DFT (r2SCAN) gives monoclinic CoPt₂NiAl₄ (Pm) a first-shell ⟨d⟩ at the Al site of 2.549 Å.

DFT (PBEsol) predicts that trigonal GaAl₅N₆ (P3m1) has a theoretical density of 3.757 g/cm^3, a nearest-neighbor distance averaged over all atoms of 1.897 Å, a lattice constant a of 3.110 Å, a lattice constant c of 15.23 Å and an average of the 4 shortest interatomic distances from the N site of 1.904 Å.

optB86b-vdW gives rock-salt PbS (+3.6% [001]/[110] shear strain) (remark: without LO-TO splitting) a highest optical phonon frequency at Γ of 90 cm^-1. In the lab, unstrained PbS (Fm-3m) shows a highest zone-centre phonon of 65 cm⁻¹ (at 300 K).

CHGNet 0.3.0 (machine-learned potential) gives trigonal Si₃Ge₂Sn (P3m1) (+1% [0001] uniaxial strain) a V/N of 23.7 Å^3/atom.

DFT (PBEsol) predicts that monoclinic Zr₇C₃N₄ (C2/m) has a density of states N(E) averaged over approximately EF ± 0.4 eV of 0.268 states/eV per atom.

MACE-MPA-0 (machine-learned potential) gives Ti3VAl2C2 (P3m1) (+2% biaxial strain in the (0001) plane) an E_strained − E_unstrained of 10.41 meV atom⁻¹ and a mean biaxial stress (tension positive) of 5.984 GPa.

DFT (PBEsol) predicts that orthorhombic PtPdGeSi (Pmc2₁) (remark: doubtful: it includes the strain energy of another functional's geometry) has a ΔEf of -0.56 eV atom⁻¹.

DFT (PBEsol) gives tetragonal KLaHf₂O₆ (I4̄2m) a mh* (harmonic average over directions) of 1.237 mₑ.

PBE0@PBE gives SnGe3O8 (C2/m) (+0.5% biaxial strain in the (001) plane) a calculated band gap of 3.26 eV.

rev-vdW-DF2 predicts that hexagonal W₃MoSe₈ (P6̄m2) has a V/N of 21.1 Å^3/atom.

hybrid DFT (HSE06) predicts that Ca6As2Cl3Br3 (Pmmm) has a calculated band gap of 2.51 eV.

DFT (PBEsol) gives cubic MoNi₂Al (Fm3̄m) (remark: without LO-TO splitting) a highest optical phonon frequency at Γ of 310 cm^-1.

MACE-MPA-0 (machine-learned potential) gives orthorhombic LiInSeTe (I2₁2₁2₁) (biaxially strained by +1.5% in the (001) plane) a V/N of 30.5 Å^3/atom.

DFT (PBE) gives orthorhombic Ti₂N₂O (Cmc2₁) (-2% [001] uniaxial strain) an E_strained − E_unstrained of 1.924 meV atom⁻¹ and a uniaxial stress (tension positive) of -1.703 GPa.

optB88-vdW predicts that monoclinic TiNiGeSi (Pm) has a density of states N(E) averaged over approximately EF ± 0.2 eV of 0.600 states/eV per atom.

rev-vdW-DF2 predicts that trigonal Sn₄C₃Ge (P3m1) has a ΔEf of 0.75 eV atom⁻¹.

SevenNet-l3i5 (machine-learned potential) gives orthorhombic RuCo₃NiSi₁₀ (Imm2) (remark: doubtful: it relaxed to a cell whose proportions differ from the given one's by over 8%) a bulk modulus K of 166 GPa.

PBE+D3(BJ) predicts that trigonal WVS₃Se (P3m1) has a lattice constant a of 3.182 Å, a lattice constant c of 11.97 Å, a theoretical density of 6.483 g/cm^3 and a nearest-neighbor distance averaged over all atoms of 2.397 Å.

PET-OMAD-S (machine-learned potential) predicts that trigonal Ga₂ScB₃P₆ (P3m1) has a lowest zone-center optical phonon frequency (negative if imaginary) of -55.24 cm^-1.

DFT (PBEsol) predicts that SrCaTiSnO6 (Pmmm) (at 10 GPa) has a lattice constant a of 3.897 Å, a unit-cell parameter b of 5.487 Å, a lattice constant c of 5.503 Å, a theoretical density of 5.508 g/cm^3, a nearest-neighbor distance averaged over all atoms of 2.082 Å and a shortest Sr–neighbor distance in the first coordination shell of 2.743 Å.

AM05 predicts that tetragonal Mg₂ZrTiO₆ (P4/mmm) has a bulk modulus K of 177 GPa.

DFT (PBEsol) gives Cu2ZrP2 (P-3m1) a lattice constant a of 3.776 Å, a lattice constant c of 6.093 Å, a theoretical density of 6.186 g/cm^3 and a nearest-neighbor distance averaged over all atoms of 2.353 Å.

DFT (PBE) predicts that monoclinic Ge₁₁Sn (Cm) (remark: doubtful: it includes the strain energy of another functional's geometry) has a ΔEf of 0.04 eV atom⁻¹.

DFT (r2SCAN) gives orthorhombic Na₂YTe₂F (Cmmm) a ΔEf of -1.92 eV atom⁻¹.

DFT-LDA predicts that an isolated sheet of Bi₆SSe₄Te₄ has a calculated band gap of 0.84 eV.

PET-MAD-S 1.6 (machine-learned potential) gives Mg3Zn3S5Se (P3m1) a ΔEf of -1.31 eV atom⁻¹.

PET-OMat-S (machine-learned potential) predicts that triclinic PtPb₃P₂ (P1) (remark: without LO-TO splitting) has a highest optical phonon frequency at Γ of 308 cm^-1.

DFT (PBEsol) gives orthorhombic MgSnO₂ (Pmm2) (remark: doubtful: it includes the strain energy of another functional's geometry) a total-energy difference E − E(ordered Imma) of 12.98 meV atom⁻¹.

DFT (PBEsol) gives trigonal PtNi₃Cu₂Al₄ (P3m1) (+1% biaxial strain parallel to (101̄0), zero out-of-plane strain) a nearest-neighbor distance averaged over all atoms of 2.405 Å, a shortest Pt–neighbor distance in the first coordination shell of 2.537 Å and a largest Pt–ligand distance in the first coordination shell of 2.791 Å.

DFT (PBEsol) gives monoclinic TiZr₃O₈ (P2/m) (cell parameters taken from TiRu₃O₈) a calculated band gap of 2.89 eV.

r²SCAN+D3(BJ) predicts that trigonal InGaPAs (P3m1) (P = 4 GPa) has a calculated lowest direct bandgap of 0.532 eV.

DFT (PBEsol) gives hexagonal CoSe (P6₃/mmc) (P = 3 GPa) a lattice constant a of 3.529 Å, a lattice constant c of 5.074 Å, a theoretical density of 8.370 g/cm^3 and a nearest-neighbor distance averaged over all atoms of 2.400 Å. As measured, CoSe (P63/mmc) at ambient pressure has a density of 7.65 g/cm³ (288 to 298 K). As measured, CoSe (freboldite, P63/mmc) at ambient pressure has a = 3.61, c = 5.28 Å.